{"compound": "CuAl2-type AgIn2", "system": "substitutional Mo impurity at the In site (Mo_{In}), 1 out of 16", "method": "r2SCAN", "remark": "doubtful", "substitution energy [eV]": 2.31}
{"compound": "Mn3Au4", "space_group": "No. 139", "method": "r2SCAN", "remark": "not the ground state", "net magnetic moment [μB/atom]": 1.84}
{"compound": "LaY4Al2", "space_group": "No. 166", "method": "LDA", "density of states within about 0.2 eV of the Fermi level [states/eV per atom]": 0.871}
{"compound": "Cu2HfSe3", "space_group": "P21/m", "method": "rVV10", "lowest optical phonon at the zone centre (negative if imaginary) [cm⁻¹]": 39.69}
{"compound": "TiNb3Al12", "space_group": "No. 229", "method": "SCAN", "density of states within about 0.4 eV of the Fermi level [states/eV per atom]": 0.499}
{"compound": "monoclinic Nb6C5", "space_group": "C2/m", "system": "Bi substituting for Nb (site 2 of 2), 1 in 18", "method": "r2SCAN", "density of states within about 0.4 eV of the Fermi level [states/eV per atom]": 0.319}
{"compound": "Mo2CrPtN", "space_group": "P4/mmm", "system": "neutral Mo vacancy, 30-atom cell", "method": "PBEsol", "density of states within about 0.4 eV of the Fermi level [states/eV per atom]": 0.917, "spin polarisation near the Fermi level [%]": -1.61, "net spin moment of the cell [μB]": 4.269, "largest spin moment on one atom [μB]": 0.976}
{"compound": "Ni3In", "space_group": "Pm-3m", "method": "r2SCAN", "lattice constant a [Å]": 3.699, "experiment": "a = 3.75 Å (powder)"}